Calculations on TaS8 (space group P1) with HSE yield a computed band gap of 1.2 eV.

Calculations on Ac2O2Se (space group No. 139) with GGA-PBE yield a density of 8.14 g/cm³, an energy above competing phases of 5 meV/atom and a cohesive energy of 6.28 eV/atom.

In experiments on FeBaF4 (Cmc21), the ordered moment is 4.2 μB (for Fe). Calculations on FeBaF4 (space group No. 36) with r2SCAN+rVV10 yield a largest atomic moment of 3.36 μB, a magnetisation of 0.00 T and a lead of parallel spins over the best other order of -33 meV per magnetic atom.

With r²SCAN, we obtain for CdTiB2O6 (space group No. 167) a magnetic moment of 0.0 μB/atom.

Calculations on Cu2BaSe2 (space group No. 62) (spin polarization neglected) with r²SCAN yield a formation energy of -1.1 eV/atom.

Calculations on ScSmGe (space group No. 139) with GGA-PBE yield a density of 6.11 g/cm³, an energy above competing phases of -12 meV/atom and a states at Fermi level of 0.91 per eV per atom.

With PBEsol+DMFT at 600 K with a fixed double counting, we obtain for Zr2V3Al (space group P63/mmc) (double counting: fixed, kelvin: 600) a magnetic ions' share of the states at the poorer edge of the gap by DMFT, taken as 0 if there is no gap or a wide band sets it of 0.0 %.

With PBEsol+DMFT at 600 K, we obtain for TiMnBr5 (space group No. 2) a magnetic ions' share of the states at the poorer edge of that gap of 87 %.

With GGA-PBE, we obtain for CaGe2F6 (space group No. 84) a density of 2.13 g/cm³ and a cohesive energy of 4.53 eV/atom.

Calculations on BeNaP (space group No. 194) with r²SCAN yield a formation energy of -0.6 eV/atom.

With r2SCAN+rVV10, we obtain for ZnCu2GeSe4 (space group No. 82) a bulk modulus of 71 GPa.

Calculations on CuCl4 (space group No. 14) (metal: Li, role: cathode, start: crystal) with r2SCAN+rVV10 yield a mean voltage with Li down to 1.5 V of 3.60 V, a capacity for Li down to 1.5 V of 522 mAh/g and a change of volume with Li down to 1.5 V of 23 %.

In the lab, K2PtBr6 (Fm-3m) shows a volume of 30.80 Å³/atom (diffraction). With r²SCAN, we obtain for cubic K2PtBr6 (space group Fm-3m) a volume of 31 Å³/atom.

Calculations on Sn2ZnLa (space group No. 129) with r²SCAN yield a magnetic moment of 0.0 μB/atom.

Calculations on ullmannite-type IrSbSe with a Pourbaix diagram (r2SCAN+rVV10, with tabulated energies of ions and oxides) yield a largest share of its atoms other than O and H that dissolve or leave as gas at pH 7 from −0.7 to 0.7 V of 33 %, a volume of the solids with oxygen that it turns into where it is least stable at pH 7 from −0.7 to 0.7 V, over its own of 0.0 and a largest driving force to decompose in water at pH 7 from −0.7 to 0.7 V of 0.35 eV per atom.

Calculations on AuNaO (space group No. 139) with DD-r2SCANH with spin-orbit coupling yield an excess of the least direct gap over the band gap by DD-r2SCANH of 0.49 eV.